Computed values

When Cd3Be5S4Se4 (space group P3m1) (at 4 GPa) is calculated with HSE06 hybrid DFT, the lattice constant a is 3.681 Å, the lattice constant c is 25.31 Å, the density is 4.622 g/cm³, the mean distance to the nearest neighbour is 2.223 Å, the shortest distance from Be to its first shell of neighbours is 2.037 Å and the longest distance from Be to its first shell of neighbours is 2.242 Å. When VB3 (space group R-3m) is calculated with r2SCAN meta-GGA, the lattice constant a is 2.936 Å, the lattice constant c is 24.98 Å, the density is 4.456 g/cm³ and the mean distance to the nearest neighbour is 1.820 Å. When CsEuTe2 (space group P6_3/mmc, No. 194) is calculated with DFT (PBEsol), the lattice constant a is 4.598 Å, the lattice constant c is 17.45 Å, the density is 5.613 g/cm³ and the mean distance to the nearest neighbour is 3.302 Å. When LaCrO4 (space group I41/a) (no spin) is calculated with r2SCAN meta-GGA, the lattice constant a is 5.186 Å, the lattice constant c is 11.93 Å, the density is 5.279 g/cm³ and the mean distance to the nearest neighbour is 1.844 Å. We ran HSE06 hybrid DFT on Sc2S2Te (space group Immm, No. 71) ((001) plane strained biaxially by +3%) and found that its lattice constant a is 4.024 Å, its lattice constant b is 5.244 Å, its lattice constant c is 12.35 Å, its density is 3.589 g/cm³, its mean distance to the nearest neighbour is 2.647 Å and its shortest distance from Te to its first shell of neighbours is 2.926 Å. We ran DFT (PBEsol) on inverse spinel Mg2TiO4 (space group Imma, No. 74) ((010) plane strained biaxially by -1.5%) and found that its lattice constant a is 5.841 Å, its lattice constant b is 6.016 Å, its lattice constant c is 8.346 Å, its density is 3.635 g/cm³, its mean distance to the nearest neighbour is 1.955 Å and its shortest distance from Mg to its first shell of neighbours is 1.950 Å. As measured, unstrained Mg2TiO4 (Fd-3m) has a density of 3.52 g/cm³ (293 K). When NaPdAu3C6N6 (space group P312) is calculated with r2SCAN meta-GGA, the lattice constant a is 6.332 Å, the lattice constant c is 8.197 Å, the density is 5.113 g/cm³, the mean distance to the nearest neighbour is 1.455 Å, the shortest distance from Pd to its first shell of neighbours is 2.187 Å and the longest distance from Pd to its first shell of neighbours is 2.187 Å. We ran r2SCAN meta-GGA on CoIn3 (space group P4_2/mnm, No. 136) (uniaxially strained by +2.25% along [110]) and found that its lattice constant a is 6.873 Å, its lattice constant c is 7.027 Å, its density is 8.075 g/cm³, its mean distance to the nearest neighbour is 2.603 Å, its shortest distance from Co to its first shell of neighbours is 2.581 Å and its longest distance from Co to its first shell of neighbours is 3.014 Å. In the lab, unstrained CoIn3 (P42/mnm) shows a = 6.834, c = 7.092 Å (diffraction).